Calculated properties

When CaMoO4 (I41/a) is measured, the volume is 12.98 Å³/atom (diffraction).
Task: estimate the DFT (PBEsol) result for scheelite-type calcium molybdenum oxide (space group #88).
Answer: mean atomic volume 12.8 Å3/atom

Experimentally, Ag8SnSe6 (Pmn21) has a formation enthalpy of -320.4 kJ/mol, or -0.2214 eV/atom (298 K, EMF).
Q: What does r2SCANh give for Ag8SnSe6 (space group Pmn21) (remark: it relaxed far from the starting structure)?
A: The ΔH_f is -0.25 eV per atom.

When BiTeI (P3m1) is measured, the electronic permittivity is 19 (in the basal plane).
Task: estimate the PBE+D3 result for BiTeI (space group P3m1).
Answer: electronic contribution to the dielectric constant 12.9

Experimentally, PbCl2 (Pnma) has a volume of 25.91 Å³/atom (diffraction).
Task: estimate the DFT (PBE) result for cotunnite (PbCl2) (space group Pnma).
Answer: mean atomic volume 28.2 Å3/atom

Task: estimate the DFT (PBE) result for CdCl2-type NiI2 (space group R-3m) (remark: of the electrons alone, at long wavelengths).
Answer: real part of the refractive index 2.79 and double refraction 0.749

Q: What does revTPSS give for C15 CsBi₂?
A: The ΔH_f is -0.39 eV per atom.

Measurements on PbMoO4 (I41/a) find a highest zone-centre phonon of 866 cm⁻¹ (powder, Raman).
Q: What does B3LYP give for wulfenite (lead molybdenum oxide) (space group #88) (remark: without LO-TO splitting)?
A: The highest optical phonon frequency at Γ is 898 cm-1.

Q: What does r2SCANh give for orthorhombic K₂CuNbS₄ (space group #70)?
A: The computed band gap is 2.92 eV.

When Hf2Cu (I4/mmm) is measured, a = 3.17, c = 11.133 Å (X-ray powder diffraction).
Task: estimate the BLYP result for MoSi2-type Hf₂Cu.
Answer: a 3.217 Å and lattice constant c 11.315 Å

Task: estimate the vdW-DF2 result for monoclinic CaSnSiO₅ (space group #15).
Answer: ΔH_f -2.69 eV per atom

In experiments on FeV2O4 (Fd-3m), the volume is 10.79 Å³/atom (diffraction).
Q: What does AM05 give for cubic FeV₂O₄ (space group #227)?
A: The mean atomic volume is 10.2 Å3/atom.

Experiment gives ZnTe (F-43m) a = 6.104 Å (sphalerite).
Q: What does DFT (PBE) give for zincblende zinc telluride?
A: The a is 6.191 Å.

Task: estimate the PBE0 result for orthorhombic K₂AgVS₄ (space group #70).
Answer: computed band gap 3.10 eV

Task: estimate the AM05 result for hexagonal Pr₃Ga₃Ge₂O₁₀S₃ (space group #190).
Answer: a 10.086 Å and lattice constant c 7.376 Å

As measured, MnF2 (P42/mnm) has a highest zone-centre phonon of 480.5 cm⁻¹ (rutile, antiferromagnetic, 5 K, Raman scattering).
Task: estimate the PET-OMat, harmonic, on a structure that the potential relaxed and DFT didn't result for rutile manganous fluoride (remark: without LO-TO splitting).
Answer: highest optical phonon frequency at Γ 450 cm-1

Experimentally, BaF2 (Fm-3m) has a volume of 19.86 Å³/atom (diffraction).
Task: estimate the AM05 result for cubic barium difluoride.
Answer: mean atomic volume 19.6 Å3/atom

Experimentally, Na (Im-3m) has a = 4.291 Å (cI2).
Task: estimate the vdW-DF-cx result for bcc elemental sodium.
Answer: a 4.259 Å

When Na2SO4 (Fddd) is measured, the formation enthalpy is -1387.1 kJ/mol (298.15 K).
Task: estimate the r2SCAN+D4 result for thenardite (disodium sulfate) (space group #70).
Answer: ΔH_f -2.00 eV per atom

In experiments on PbTe (Fm-3m), the volume is 33.36 Å³/atom (120 K, diffraction).
Q: What does PBE+D3 give for rocksalt lead monotelluride?
A: The mean atomic volume is 33.9 Å3/atom.

In the lab, HoMnO3 (P63cm) shows a = 6.141, c = 11.434 Å (X-ray diffraction).
Task: estimate the SCAN result for h-holmium manganite.
Answer: a 6.057 Å and lattice constant c 11.397 Å

In experiments on LaRh2 (Fd-3m), a = 7.64 Å (experimental value quoted from earlier work).
Q: What does DFT (PBEsol) give for C15 LaRh₂ (space group #227)?
A: The a is 7.579 Å.

As measured, In4Se3 (Pnnm) has a band gap of 0.65 eV.
Task: estimate the r2SCAN+rVV10 result for orthorhombic In₄Se₃ (tetraindium triselenide) (space group #58).
Answer: computed direct band gap 0.43 eV

Task: estimate the revPBE result for tetragonal CuFeS₂ (copper iron disulfide) (space group #122) (remark: in its own antiferromagnetic order).
Answer: magnetization M 0.00 μ_B/atom

Measurements on Bi2Mo3O12 (P21/c) find a static permittivity of 19 (ceramic, at microwave frequency).
Q: What does PBE+U give for monoclinic Bi₂Mo₃O₁₂ (dibismuth trimolybdenum dodecaoxide) (space group #14)?
A: The total (electronic + ionic) dielectric constant is 26.0.